Computed values

PBEsol gives Ta2SrS5O (Cm) (under uniaxial strain of +2% in the [001] direction, other dimensions fixed) a calculated min. direct gap of 1.244 eV.
PBE0 predicts that hexagonal Al4SiC4 (ε_[1-100] = +3%, uniaxial) has a calculated min. direct gap of 3.226 eV, a strain energy per atom of 10.22 meV per atom and a uniaxial stress σ (positive in tension) of 9.680 GPa. Measurements on unstrained Al4SiC4 (hexagonal wurtzite-type Al4SiC4, P63mc) find a smallest direct gap of 3.2 eV (phase modulated spectroscopic ellipsometry).
TASK predicts that ScInN2 (C2/m) has a calculated min. direct gap of 2.298 eV.
HSE06@PBE predicts that BeLiP (P4/nmm) (ε_[001] = +1.5%, uniaxial) has a calculated min. direct gap of 2.317 eV.
N12-SX predicts that Al4N3P (P-43m) (+2.25% biaxial strain in the (001) plane, other dimensions held) has a calculated min. direct gap of 0.650 eV.
PBEsol gives CsPSSe2 (Immm) a calculated min. direct gap of 1.160 eV.
HSE06 gives Ac3O4Br (P4/mmm) a calculated min. direct gap of 3.791 eV.
HSE06+D3(BJ) gives MgTl2Te4 (R-3m) (remark: doubtful) a calculated min. direct gap of 0.433 eV.